When PbReO4Cl (Pmn2_1) is calculated with G0W0 with spin-orbit coupling, the theoretical band-gap energy is 5.35 eV. When Ba3Cd2P4 (C2/m) is calculated with HSE06, the theoretical band-gap energy is 0.23 eV. We ran DD-RSH-CAM with spin-orbit coupling on Mg2CdZnS4 (I-42m) and found that its theoretical band-gap energy is 4.31 eV. We ran HSE06 on Rb3AlO3 (C2/m) and found that its theoretical band-gap energy is 4.29 eV. When Ba2Sr2CaTi5O15 (Pm) is calculated with HSE06, the theoretical band-gap energy is 3.48 eV. We ran r²SCAN+rVV10 on Er4Sb3 (I-43d) (remark: 4f levels left out) and found that its theoretical band-gap energy is 0.00 eV. We ran DD-r²SCANH with spin-orbit coupling on silver sulfite (P2_1/c) and found that its theoretical band-gap energy is 4.35 eV. When it is measured, the optical gap is 3.31 eV (powder, UV-vis diffuse reflectance). When Ag2CdSnSe2S2 (C2) is calculated with HSE06+D3, the theoretical band-gap energy is 1.09 eV. We ran HSE06 on MnSc4Se7 (Cm) and found that its theoretical band-gap energy is 1.00 eV. We ran HSE06 on Ga7Te10 (R32) and found that its theoretical band-gap energy is 1.61 eV. When potassium plumbate (Cmc2_1) is calculated with HSE06, the theoretical band-gap energy is 2.79 eV. We ran HSE06 on Ba3Mo2O9 (C2/c) and found that its theoretical band-gap energy is 4.10 eV. We ran HSE06 on Y2SnSe (I4_1/amd) and found that its theoretical band-gap energy is 0.00 eV. We ran r²SCAN+rVV10 on Ag3Ta7O19 (P6_3/m) and found that its theoretical band-gap energy is 2.20 eV. We ran r²SCAN on ScCo2 (Fd-3m) (no spin) and found that its theoretical band-gap energy is 0.00 eV. Measurements on ScCo2 (MgCu2 type, Fd-3m) find a band gap of 0 eV (a metal, no gap). We ran DD-r²SCANH with spin-orbit coupling on defect chalcopyrite HgIn2Te4 (I-4) and found that its theoretical band-gap energy is 1.14 eV. When HgIn2Te4 (I-4) is measured, the band gap is 0.86 eV. We ran r²SCAN+U on Cu2Sc2O5 (Pna2_1) and found that its theoretical band-gap energy is 1.98 eV. When MnH6C2P2O6 (P-1) is calculated with HSE06, the theoretical band-gap energy is 5.66 eV. We ran r²SCAN+rVV10 on Sc10Ga3Te3 (P-62m) and found that its theoretical band-gap energy is 0.00 eV. When Sr2CaMoO6 (I4/m) is calculated with r²SCAN+rVV10, the theoretical band-gap energy is 2.68 eV. As measured, Sr2CaMoO6 (P21/c) has an optical gap of 2.7 eV (at room temperature, from the onset of optical absorption). When Mg2ZnTe3 (Cc) is calculated with DD-r²SCANH with spin-orbit coupling, the theoretical band-gap energy is 3.26 eV. When silver nitrate (R3c) is calculated with HSE06, the theoretical band-gap energy is 3.58 eV. We ran HSE06 on Cs2SiB4O9 (C2) and found that its theoretical band-gap energy is 6.44 eV. When high-pressure clinoenstatite (magnesium metasilicate) (C2/c) is calculated with DD-r²SCANH, the theoretical band-gap energy is 8.90 eV. Experiment gives MgSiO3 (enstatite, Pbca) a band gap of 8.8 eV (300 K, normal-incidence specular reflectance).